Calculated properties

Experiment gives BaFeO4 (Pnma) a volume of 15.08 Å³/atom (diffraction). At the HSE06 level, BaFeO4 (Pnma) shows a volume per atom of 15.4 Å3/atom. At the r2SCAN+U+rVV10 level, Co2MoO4(TeO3) (R3) (remark: the magnetic order is undecided) shows a maximum on-site magnetic moment of 2.59 μ_B, a saturation magnetic polarisation Js of 0.44 T and a min(E_non-FM) − EFM of 0.0 meV per magnetic atom.